Hf2TiNi4Ge4 (Immm) / MACE-MPA-0 (machine-learned potential) / energy of formation -0.63 eV per atom
CrB (chromium monoboride) (Cmcm), +3% shear strain between [001] and [010] / r2SCAN+rVV10 / density of states within about 0.2 eV of the Fermi level 0.600 states/eV per atom / mean Fermi velocity 3.638 10⁵ m/s / energy relative to the unstrained cell 5.616 meV/atom / shear stress 7.303 GPa
Mg2Al2ZnS6 (C2/m) / DFT-PBEsol / computed smallest direct gap 1.804 eV
C6F4BrNO (P21) / r2SCAN+D3(BJ) / volume 14.1 Å³ per atom
rutile molybdenum dioxide (P42/mnm) / SCAN (remark: doubtful: the cells may differ in a second way, such as a distortion that only some of them made, so their differences needn't come from the stated change) / density of states within about 0.2 eV of the Fermi level 0.194 states/eV per atom / spin polarisation near the Fermi level 100 % / largest spin moment on one atom 1.854 μB
Pd2AuTl (P4/mmm) / DFT (r2SCAN) (remark: doubtful) / energy relative to the Fm-3m order 32.24 meV/atom
MnFe5Al6 (P4/mmm), +1.12% shear strain between [110] and [001] / PBEsol+DMFT / largest lasting moment of a d shell in the paramagnet 2.100 μB / largest instantaneous moment of a d shell 2.636 μB
TiCoB2 (P21/c) / PET-OMat-S (machine-learned potential) / bulk modulus 216 GPa
HfSn2PtS8 (C2/m) / DFT (LDA) / computed band gap 0.54 eV
Mn2N (dimanganese nitride) (Pnnm), +2% biaxial strain in the (001) plane / PET-OMat-S (machine-learned potential) / energy relative to the unstrained cell 7.077 meV/atom / mean in-plane stress, positive in tension 5.172 GPa
LaY3Hf4O14 (R-3m), -1.5% biaxial strain in the (0001) plane, other dimensions held / DFT (r2SCAN) (remark: doubtful: two programs disagree under PBEsol) / energy relative to the unstrained cell 8.989 meV/atom
Li2TlAsS4 (I-42m), +1% biaxial strain in the (100) plane / DFT-PBEsol / volume 21.9 Å³ per atom
SiTe2 (silicon ditelluride) (I4/mcm) / DFT (LDA) / volume 25.2 Å³ per atom
AgPd5AlGa (I4mm) / DFT (r2SCAN) / density of states within about 0.2 eV of the Fermi level 0.357 states/eV per atom
TiSe2 (R-3m) / rev-vdW-DF2 / volume 22.3 Å³ per atom [observed: TiSe2 (P-3m1): volume = 21.80 Å³/atom (diffraction)]
SrAsH (R3m), +1.5% biaxial strain in the (0001) plane, other dimensions held / PET-OMat-S+D3(BJ) (machine-learned potential) / energy relative to the unstrained cell 2.682 meV/atom / mean in-plane stress, positive in tension 1.272 GPa
BaS (barium sulphide) (P63/mmc) / DFT (r2SCAN) / bulk modulus 43 GPa [observed: BaS (Fm-3m): bulk modulus = 55.1 GPa (diamond-anvil powder XRD)]
Na2TlAsO4 (I-42m) / MS1 / energy of formation -1.56 eV per atom
Si7Ge2Sn5 (R3m) / DFT-PBEsol / volume 25.3 Å³ per atom
C10H10Cl2CdN6O2 (P-1) / rVV10 (remark: doubtful) / hole mass (harmonic mean over directions) 2.717 m_e
Zr3Au (P4/mmm) / hybrid DFT (HSE06) / density of states within about 0.2 eV of the Fermi level 0.531 states/eV per atom / mean Fermi velocity 3.845 10⁵ m/s
As2Se3 (arsenic(III) selenide) (C2/m), +1% uniaxial strain along [010] / HSE06+D3 / longest distance from Se to its first shell of neighbours 2.855 Å / mean transverse strain -0.416 %
Ag2HgSiS4 (Pmn21), -4.5% biaxial strain in the (001) plane / evGW0@r2SCAN / onset of strong absorption (10 per μm) 2.939 eV / reflectance at 589 nm 22.33 % / refractive index at 589 nm 2.791 / extinction coefficient at 589 nm 0.044 / refractive index at 193 nm 2.502 / extinction coefficient at 193 nm 1.485
In6N3As2Sb (Cm) / DFT (r2SCAN) / density of states within about 0.4 eV of the Fermi level 0.093 states/eV per atom
Mg2TiPb (P4/mmm) / PBEsol+SOC / density of states within about 0.2 eV of the Fermi level 0.662 states/eV per atom / mean Fermi velocity 3.564 10⁵ m/s
TiGa3 (Pm-3m) / DFT (r2SCAN) / bulk modulus 105 GPa
InGa4P3Sb2 (Imm2), +0.8% uniaxial strain along [001] / hybrid DFT (HSE06) / volume 24.6 Å³ per atom
GaIn3AlN5 (R3m), -0.75% uniaxial strain along [11-20] / HISS / computed band gap 1.84 eV
TaPt3 (I4/mmm) / DFT-PBEsol / elastic constant C33 398.4 GPa / elastic constant C44 143.8 GPa / Poisson's ratio (Hill average) 0.318 / longitudinal speed of sound in a polycrystal 4.670 km/s / transverse speed of sound in a polycrystal 2.413 km/s / elastic Debye temperature 323.2 K
Ca2IrGaO6 (C2/m), -0.75% biaxial strain in the (010) plane / DFT-PBEsol / density of states within about 0.2 eV of the Fermi level 0.553 states/eV per atom / spin polarisation near the Fermi level -33.14 % / largest spin moment on one atom 0.855 μB / energy relative to the unstrained cell 1.402 meV/atom / mean in-plane stress, positive in tension -2.472 GPa
anti-CdCl2-type diyttrium carbide, +1.12% shear strain between [11-20] and [0001] / PET-MAD-S 1.6 (machine-learned potential) / energy relative to the unstrained cell 0.064 meV/atom / shear stress 0.074 GPa
GeBi2Te4 (R3m), R3m order with 20% unlike pairs / rev-vdW-DF2 / volume 32.6 Å³ per atom [observed: GeBi2Te4 (R-3m): volume = 29.61 Å³/atom (diffraction)]